Computed values

crystal; space group; case; observed; functional; remark; result
tetragonal AlInSrTe4; P4/nbm, No. 125; -; -; DFT-PBEsol; -; "elastic stiffness constant C33 62.12 GPa; elastic stiffness constant C44 13.71 GPa; ν_VRH 0.255; polycrystalline longitudinal sound velocity 2.942 km/s; transverse acoustic velocity vT in polycrystalline form 1.688 km/s; θD^el 172.6 K"
orthorhombic Ag8CuCo; Cmmm, No. 65; with the lattice vectors of CoCuPt8; -; PET-OMat-S (machine-learned potential); -; lowest zone-centre optic mode frequency (negative when imaginary) 82.15 cm^-1
Al2BSb3; I-4m2; -; -; DFT-PBEsol; -; K0 64 GPa
monoclinic Ga2InAl2As5; Cm, No. 8; (010) biaxial strain, ε = +1.2%; -; DD-PBE0; -; calculated lowest direct band-gap energy E_dir 1.010 eV
orthorhombic Cu2Si; Immm, No. 71; -; -; DFT-r2SCAN; without LO-TO splitting; highest phonon wavenumber at q = 0 (without LO–TO splitting) 288 cm^-1
tetragonal Ni2CaSi2N; I4/mmm, No. 139; -; -; MACE-MPA-0 (machine-learned potential); -; formation energy -0.76 eV/atom
cubic PdYP; F-43m, No. 216; -; -; DFT-r2SCAN; -; lowest zone-centre optic mode frequency (negative when imaginary) 167.1 cm^-1
rhombohedral GaBP2; R3m, No. 160; (0001) biaxial strain, ε = +1%; -; optPBE-vdW; -; calculated lowest direct band-gap energy E_dir 1.091 eV
In2BiSbS6; Pmn21; +1.5% biaxial strain in the (100) plane; -; DFT-HSE06; -; "lattice parameter a 3.869 angstrom; b lattice parameter 9.521 angstrom; unit-cell parameter c 13.84 angstrom; ρ_calc 4.905 g cm⁻³; mean nearest-neighbour (NN) spacing 2.548 angstrom; shortest S–neighbor distance in the first coordination shell 2.451 angstrom"
tetragonal Tl4SbPBi2; I-4, No. 82; -; -; DFT-HSE06; -; formation energy 0.16 eV/atom
rhombohedral ZnInAsO; R-3m, No. 166; -; -; DFT-PBEsol; -; "ρ_calc 6.805 g cm⁻³; mean nearest-neighbour (NN) spacing 2.318 angstrom; lattice parameter a 3.845 angstrom; unit-cell parameter c 31.00 angstrom; avg. NN distance at the In site (4 neighbors) 2.252 angstrom"
cubic MgRa2SeO6; Fm-3m, No. 225; -; -; DFT-HSE06; -; formation energy -1.92 eV/atom
rhombohedral AgSr2O2Br; R-3m, No. 166; -; -; r2SCAN+D4; -; calculated lowest direct band-gap energy E_dir 3.475 eV
CoPdO2 delafossite; -; -; -; r2SCAN+rVV10; -; mean atomic volume 10.1 A^3/atom
monoclinic Pb4SSe2Te; P2/m, No. 10; -; -; DFT-HSE06; -; mean atomic volume 30.0 A^3/atom
tetragonal AuCu2Y2Ca; I4mm, No. 107; -; -; DFT-PBEsol; without LO-TO splitting; highest phonon wavenumber at q = 0 (without LO–TO splitting) 201 cm^-1
tetragonal MgRbSb; P4/nmm, No. 129; -; -; DFT-PBEsol; -; K0 22 GPa
tetragonal Ag2Ca3Ba; P4mm, No. 99; -; -; HISS; -; mean atomic volume 35.5 A^3/atom
Pb5Se4Te; R-3m; +1% biaxial strain in the (0001) plane; -; DFT-HSE06; -; "calculated lowest direct band-gap energy E_dir 0.884 eV; strain energy 1.384 meV per atom; average in-plane normal stress (+ tensile, − compressive) 0.719 GPa"
tetragonal CuRuCaSi2; I-4m2, No. 119; -; -; DFT (LDA); -; formation energy -0.55 eV/atom
monoclinic Rb2H2S; C2/c, No. 15; -; -; DFT-r2SCAN; -; calculated lowest direct band-gap energy E_dir 3.845 eV
orthorhombic Al2InNiAu2Ti3; Amm2, No. 38; -; -; DFT-HSE06; -; mean atomic volume 16.1 A^3/atom
rhombohedral InYAgNaI6; R3, No. 146; -; -; r2SCAN+rVV10+SOC; -; mean atomic volume 38.5 A^3/atom
orthorhombic Nb4CN3; Cmm2, No. 35; -; -; DFT-PBEsol; -; "density of electronic states g(E) within roughly 0.2 eV on either side of the Fermi level 0.395 states/eV per atom; G_Hill 200.5 GPa; E_VRH 498.7 GPa; ν_VRH 0.244; polycrystalline longitudinal sound velocity 8.499 km/s; transverse acoustic velocity vT in polycrystalline form 4.947 km/s"
tetragonal CoTa4Si; I422, No. 97; -; -; LAK; -; density of electronic states g(E) within roughly 0.2 eV on either side of the Fermi level 0.819 states/eV per atom
monoclinic Ga2InNSb2; Cm, No. 8; -; -; DFT-PBEsol; -; "density of electronic states g(E) within roughly 0.2 eV on either side of the Fermi level 0.162 states/eV per atom; G_Hill 28.54 GPa; E_VRH 74.56 GPa; ν_VRH 0.306; polycrystalline longitudinal sound velocity 4.077 km/s; transverse acoustic velocity vT in polycrystalline form 2.154 km/s"
AlTa2C MAX phase; P63/mmc, No. 194; (11-20) biaxial strain, ε = -2%; -; MS-PBEl; -; mean atomic volume 13.9 A^3/atom
stannite copper cadmium tin selenide; I-42m, No. 121; -; volume = 24.26 Å³/atom (diffraction); PET-OMAD-S+D3(BJ) (machine-learned potential); -; mean atomic volume 23.2 A^3/atom
hexagonal rhodium (Rh); P63/mmc, No. 194; -; Rh (Fm-3m): volume = 13.75 Å³/atom (diffraction); PET-OMat-S (machine-learned potential); -; mean atomic volume 14.1 A^3/atom
trigonal Zn2Mg2SSe3; P3m1, No. 156; -; -; DFT-HSE06; -; calculated bandgap energy 2.65 eV
monoclinic Sn2BaO3; C2/c, No. 15; strained +1.5% in shear between [001] and [010]; -; SevenNet-l3i5 (machine-learned potential); -; "strain energy -0.579 meV per atom; shear component of the stress tensor 0.076 GPa"
BaSrLi; I4mm; -; -; DFT-HSE06; -; K0 10 GPa